Calculated properties

crystal & symmetry & case & expt. & theory & remark & result \\
\hline
MgZnO2 & P3m1 & - & - & rigid-ion Morse (force field) & - & energy relative to the Cm order with 56% unlike pairs 0.899 meV/atom \\
rock-salt TiN & Fm-3m & - & - & r2SCAN+rVV10 & - & density of states within about 0.2 eV of the Fermi level 0.405 states/eV per atom; mean Fermi velocity 7.339 10⁵ m/s \\
ScAlN2 & R-3m & - & - & DFT (PBE) & - & lattice constant a 3.057 Å; lattice constant c 14.82 Å; density 4.149 g/cm³; mean distance to the nearest neighbour 2.128 Å \\
ordered CuS0.25Se0.25Te0.5 & No. 156 & - & - & DFT (PBE) & - & volume 22 Å³ per atom \\
MnCoSb6 & C2/m & - & - & DFT (PBEsol) & - & density of states within about 0.4 eV of the Fermi level 0.464 states/eV per atom; spin polarisation near the Fermi level -72.22 %; largest spin moment on one atom 2.071 μB \\
ordered Ba0.5Sr0.5TiO3 & No. 25 & - & - & DFT (r2SCAN) & - & longest distance from O to its first shell of neighbours 2.090 Å \\
Al5Ni & No. 12 & +3% biaxial strain in the (001) plane & - & DFT (PBEsol) & - & density of states within about 0.2 eV of the Fermi level 0.406 states/eV per atom; mean in-plane stress, positive in tension 3.971 GPa \\
ZB indium monophosphide & - & +1.5% uniaxial strain along [110] & InP (F-43m): band gap 1.3 eV (p-type) & GLLB-SC & - & calculated smallest direct gap 1.250 eV \\
Sn3CGe2 & I-4m2 & - & - & PET-OMAD-S (machine-learned potential) & - & energy of formation 0.4 eV per atom \\
HfRuSrBaO6 & No. 216 & - & - & DFT (r2SCAN) & - & density of states within about 0.2 eV of the Fermi level 0.269 states/eV per atom; spin polarisation near the Fermi level -100 %; largest spin moment on one atom 1.443 μB \\
VTiO4 & No. 14 & - & - & DFT (PBEsol) & - & largest spin moment on one atom 0.700 μB \\
Cu2Zn & No. 139 & on the lattice of MgCu2 & - & vdW-DF-C09 & - & calculated band gap 0.0 eV \\
BaSrHf2O6 & I-42m & - & - & WC & doubtful: it includes the strain energy of another functional's geometry & energy of formation -3.6 eV per atom \\
Hf3CN & No. 160 & - & - & DFT (PBE) & doubtful: it includes the strain energy of another functional's geometry & energy of formation -1.1 eV per atom \\
wurtzite zinc monoxide & - & - & band gap 3.4 eV & hybrid DFT (HSE06) & - & calculated band gap 2.5 eV \\
Ru2AsS & No. 25 & - & - & DFT-LDA & - & energy of formation -0.1 eV per atom \\
ScLaCdO4 & No. 107 & - & - & SevenNet-l3i5+D3(BJ) (machine-learned potential) & - & lowest optical phonon at the zone centre (negative if imaginary) -175.2 cm⁻¹ \\
η2-CuAl & - & - & - & r2SCAN+D4 & - & density of states within about 0.2 eV of the Fermi level 0.192 states/eV per atom \\
beta-cadmium diphosphide & No. 96 & - & band gap 2.02 eV (single crystal, 293 K) & HSE06@PBE & - & calculated band gap 2.2 eV \\
WPBr & - & sheet & - & DFT (PBEsol) & - & lattice constant a 3.203 Å; mean distance to the nearest neighbour 2.500 Å; height between the outermost atoms 3.436 Å \\
WReO6 & P4/mmm & started as Pmm2 & - & DFT (PBE) & doubtful: it includes the strain energy of another functional's geometry & energy of formation -1.9 eV per atom \\
ordered SnS1.5Te0.5 & No. 46 & - & - & DFT (PBEsol) & - & calculated band gap 0.0 eV \\
ordered Hf0.5Zr0.5O2 & No. 11 & -1% uniaxial strain along [100] & - & DFT (PBEsol) & - & longest distance from Hf to its first shell of neighbours 2.067 Å; mean transverse strain 0.114 % \\
Nb4NaO5F & No. 123 & -1% biaxial strain in the (001) plane & - & PET-OMAD-S (machine-learned potential) & - & energy relative to the unstrained cell 3.568 meV/atom; mean in-plane stress, positive in tension -4.603 GPa \\
ordered Ga0.5Al0.5P0.5As0.5 & No. 156 & -0.5% biaxial strain in the (0001) plane & - & DFT-LDA & - & volume 21 Å³ per atom \\
CoRhNi2 & No. 225 & - & - & DFT (PBEsol) & - & net moment 0.9 μB per atom \\
TaWMo2N4 & Pmm2 & - & - & PET-OMAD-S (machine-learned potential) & - & energy of formation -0.7 eV per atom \\
zinc silicon nitride & No. 187 & - & - & MACE-MPA-0 (machine-learned potential) & - & bulk modulus 207 GPa \\
TiGeSi2N4O2 & No. 1 & -1% uniaxial strain along [010] & - & DFT-LDA & - & calculated band gap 2.6 eV \\
ZnCd2SeTe2 & No. 156 & -0.8% biaxial strain in the (10-10) plane & - & Stillinger-Weber (force field) & - & energy relative to the unstrained cell 1.012 meV/atom; mean in-plane stress, positive in tension -0.686 GPa \\
AlB3N2P2 & No. 25 & - & - & HSE06@PBE & - & calculated band gap 1.1 eV \\
Sb2Pb2O7 & No. 227 & +2% uniaxial strain along [110] & - & DFT (PBE) & doubtful: the cells may differ in a second way, such as a distortion that only some of them made, so their differences needn't come from the stated change & density of states within about 0.4 eV of the Fermi level 0.214 states/eV per atom \\